Benchmark for 1T-TaSe2

Debye temperature. Experiment gives 206 K (calorimetric, PPMS specific heat). Calculations give 223 K with r²SCAN+rVV10.

Lattice constant c. Experiment gives 6.272 Å (1T). Calculations give 6.278 Å with rev-vdW-DF2, 6.306 Å with r²SCAN+rVV10, 6.332 Å with rVV10, 6.285 Å with r²SCAN+D3(BJ) and 6.146 Å with PBE+D3(BJ).

Lattice constant a. In the lab it is 3.48 Å (CdI2 type), 3.477 Å (1T), 3.477 Å (1T) and 3.475 Å (powder XRD). Calculations give 3.486 Å with r²SCAN+rVV10, 3.483 Å with r²SCAN+D3(BJ), 3.469 Å with rev-vdW-DF2, 3.44 Å with PBE+D3(BJ) and 3.53 Å with rVV10.

Density. In the lab it is 8.569 g/cm³ (1T). Calculations give 8.6 g/cm³ with optB86b-vdW, 8.83 g/cm³ with vdW-DF-cx, 8.233 g/cm³ with rVV10, 8.35 g/cm³ with r²SCAN+D4, 8.509 g/cm³ with r²SCAN+D3(BJ), 7.7 g/cm³ with DFT (PBE), 9.19 g/cm³ with DFT (LDA), 8.69 g/cm³ with vdW-DF3-opt2, 8.609 g/cm³ with rev-vdW-DF2, 8.936 g/cm³ with PBE+D3(BJ), 8.07 g/cm³ with DFT (r2SCAN) and 8.48 g/cm³ with r²SCAN+rVV10.